DFT results

PbZnP₂ (I4̄2d), under biaxial strain of +3% in the (001) plane / vdW-DF2 / atomic volume: 27.7 Å3/atom
BiLaNa₂Se₄ (P2/m) / MACE-MPA-0 (machine-learned potential) / atomic volume: 28.4 Å3/atom
MoCoMn₂O₆ (R3) / PBEsol / atomic volume: 9.2 Å3/atom
TaZr3Ti2N6 (P-3m1) / PET-OMat-S (machine-learned potential) / atomic volume: 11.1 Å3/atom
IrMn₃Hf₂ (R3̄m), under biaxial strain of -1% in the (112̄0) plane / r2SCAN (remark: not the ground state) / atomic volume: 15.8 Å3/atom
ScY₂Li₃S₃Te₃ (P31m) / PET-MAD-S 1.6 (machine-learned potential) / atomic volume: 25.7 Å3/atom
AuMoTi₂ (P4/mmm) / PET-OMAD-S (machine-learned potential) / atomic volume: 15.8 Å3/atom
ferroelectric orthorhombic hafnium dioxide, P = 2.5 GPa / PBEsol / atomic volume: 10.8 Å3/atom [expt.: HfO2 (P21/c) at ambient pressure: volume = 11.53 Å³/atom (diffraction)]